Computed values

Ba4H4At3Cl [#107]
functional: optB88-vdW
excess enthalpy over a mechanical mixture of P4/nmm BaHAt and P4/nmm BaHCl: 27.67 meV per atom

AgPd3 [#12]
functional: vdW-DF2
volume per atom: 17.6 Å^3/atom

ZnSe [P63mc], on the lattice of ZnS
functional: HSE06
calculated lowest direct bandgap: 3.164 eV
measured: unstrained ZnSe (F-43m): band gap 2.7 eV (bulk)

GaTi3C2 [#194]
functional: PET-MAD-S 1.6 (machine-learned potential)
elastic stiffness constant C44: 122.8 GPa
VRH Poisson's ratio: 0.206
longitudinal acoustic velocity (polycrystalline average): 7.685 km/s
transverse acoustic velocity vT in polycrystalline form: 4.675 km/s
Debye temperature ΘD from the average sound velocity: 661.2 K

aluminum monophosphide [#136]
functional: r2SCAN
Debye temperature ΘD from the average sound velocity: 478.4 K
measured: AlP (F-43m): Debye temperature 687 K (300 K)

ordered Zr0.5Ti1.5N [#38]
functional: optB86b-vdW
calculated Eg: 0.00 eV

ordered Cs1.5Rb0.5PdTe2 [#5]
functional: PBEsol
formation energy from the elements: -0.81 eV per atom

strontium indium oxide [#11]
functional: PBEsol
volume per atom: 14.6 Å^3/atom
measured: SrIn2O4 (Pnma): volume 13.10 Å³/atom (diffraction)